Gd2S3 (Pnma): calculated and measured properties

### Curie-Weiss temperature
| source | value | notes |
|---|---|---|
| r²SCAN | -17 K | calculated |
| experiment | -8 K | - |

### Néel temperature
| source | value | notes |
|---|---|---|
| r²SCAN | 11 K | calculated |
| experiment | 9.9 K | - |

### Density
| source | value | notes |
|---|---|---|
| r²SCAN+rVV10 | 6.21 g/cm³ | calculated |
| r²SCAN | 6.13 g/cm³ | calculated |
| GGA-PBEsol | 6.418 g/cm³ | calculated |
| HSE | 6.14 g/cm³ | calculated |
| GGA-PBE | 6.11 g/cm³ | calculated |
| experiment | 6.15 g/cm³ | orthorhombic |
| experiment | 6.16 g/cm³ | type A |
| experiment | 6.14 g/cm³ | α, pycnometry |
| experiment | 6.19 g/cm³ | orthorhombic |

### Volume
| source | value | notes |
|---|---|---|
| HSE | 22.18 Å³/atom | calculated |
| PET-OMat-S (machine-learned potential) | 22.27 Å³/atom | calculated |
| r²SCAN+rVV10 | 21.95 Å³/atom | calculated |
| GGA-PBE | 22.31 Å³/atom | calculated |
| r²SCAN | 22.25 Å³/atom | calculated |
| GGA-PBEsol | 21.25 Å³/atom | calculated |
| experiment | 22.06 Å³/atom | 293 K, diffraction |